Compound, Space group, Case, Functional, Result, experiment
Hg3Re2O8, P-1, without spin polarization, r²SCAN+rVV10, crystallographic density D_x 8.42 g/cm³; cohesive energy per atom 4.45 eV atom⁻¹, -
NaTlPb2F6, P3m1, -, r²SCAN, cell volume per atom 17.6 Å3/atom, -
GdNi3Be2, P6/mmm, -, r²SCAN, crystallographic density D_x 7.91 g/cm³; energy relative to competing phases -5 meV per atom; cohesive energy per atom 4.68 eV atom⁻¹; DOS at E_F 0.42 per eV per atom, -
ZnIn2S4, I-42m, -, r²SCAN+rVV10, magnetic moment per atom 0.00 Bohr magnetons per atom, -
Fe3Se4, I-42m, -, r²SCAN, maximum on-site magnetic moment 3.49 μ_B, "Fe3Se4 (C2/m): ordered moment = 2.89 μB (for Fe, on one of the two iron sites, at 4.2 K, by neutron diffraction)"
ScRh6GeP3, P-6, -, r²SCAN, ΔE_f -0.91 eV atom⁻¹, -
CdBeS2, F-43m, -, r²SCAN, ΔE_f -0.86 eV atom⁻¹, -
Na2SBr6, R-3, -, G0W0 with spin-orbit coupling, calculated E_gap 3.31 eV, -
Rb2PtI6, P4/mnc, -, PBE, cell volume per atom 42.6 Å3/atom, Rb2PtI6 (Fm-3m): volume = 39.20 Å³/atom (diffraction)
Au3ScCl6, C2/m, -, r²SCAN+D4, cell volume per atom 24.3 Å3/atom, -
MgVN2, P63/mmc, -, r²SCAN, crystallographic density D_x 4.71 g/cm³; energy relative to competing phases 56 meV per atom; cohesive energy per atom 5.14 eV atom⁻¹; DOS at E_F 0.14 per eV per atom, -
AlAsO3, R-3, -, PBE, cell volume per atom 15.1 Å3/atom, -
CaBe2As2, P-3m1, -, HSE06, calculated smallest valence-to-conduction band separation at the same k-point 2.10 eV, -
Y2MgS4, Cmc21, -, r²SCAN, magnetic moment per atom 0.00 Bohr magnetons per atom, -
LaGdFeSi2, C2/m, -, PBE, ΔE_f -0.60 eV atom⁻¹, -
Na3FeO4, Pmn21, -, r²SCAN, maximum on-site magnetic moment 2.10 μ_B; J_s 0.00 T; energy gain of the FM state over the most stable alternative spin configuration -11 meV per magnetic atom, -
UNpCl8, I-4, -, r²SCAN+U, magnetic moment per atom 0.50 Bohr magnetons per atom, -
NaHSO4·H2O, Cc, -, DD-r²SCANH, minimum direct energy gap less the fundamental gap with the dielectric-dependent hybrid DD-r²SCANH 0.00 eV, -
ordered Hg0.2Cd0.8O, Cm, -, r²SCAN, crystallographic density D_x 8.81 g/cm³; energy relative to competing phases 17 meV per atom; cohesive energy per atom 2.97 eV atom⁻¹, -
WTe2, R3m, -, r²SCAN+D4, ΔE_f -0.08 eV atom⁻¹, "WTe2 (Pmn21): formation enthalpy = -38 kJ/mol, or -0.131 eV/atom (single crystal, 298.15 K, fluorine combustion calorimetry)"
CoOsBe, Imma, -, r²SCAN, cell volume per atom 10.3 Å3/atom, -
K2CuTaSe4, Fddd, -, HSE06, magnetic moment per atom 0.00 Bohr magnetons per atom, -
C2HO2NS2, P21/c, -, r²SCAN+D4, energy relative to competing phases 119 meV per atom, -
ThGe2O6, P63/mcm, -, r²SCAN, crystallographic density D_x 7.32 g/cm³; energy relative to competing phases 16 meV per atom; cohesive energy per atom 6.02 eV atom⁻¹, -
perovskite MnVO3, -, -, r²SCAN+U, maximum altermagnetic splitting ΔE_max 0.07 eV; average altermagnetic spin splitting 0.012 eV; altermagnetic (AM) stabilisation energy ΔE = min(E_non-AM) − min(E_AM) 1.9 meV per magnetic atom, -
Au3TeI, R3m, -, r²SCAN+D4, magnetic moment per atom 0.00 Bohr magnetons per atom, -
Tl2Hg3S4, Ibam, no spin, r²SCAN+rVV10, calculated smallest valence-to-conduction band separation at the same k-point 1.02 eV, -
Cu4Co5O9, Cm, -, r²SCAN+U, ΔE_f -1.00 eV atom⁻¹, -
Ba2SiSe4, P21/m, -, r²SCAN, cell volume per atom 30.9 Å3/atom, -
Tl3PS4, Cmcm, without spin polarization, r²SCAN+rVV10, calculated smallest valence-to-conduction band separation at the same k-point 2.34 eV, "Tl3PS4 (Pnma): band gap = 2.2 eV (from P K emission and absorption edges, error 0.3 eV, X-ray emission and absorption)"
Ge4P3H7, R3, start: HSE06, GW (G₀W₀@HSE06), calculated E_gap 4.84 eV, -
wolframite-type MgWO4, P2/c, -, r²SCAN, crystallographic density D_x 6.89 g/cm³; energy relative to competing phases -99 meV per atom; cohesive energy per atom 6.16 eV atom⁻¹, "density = 6841 kg/m³, or 6.841 g/cm³"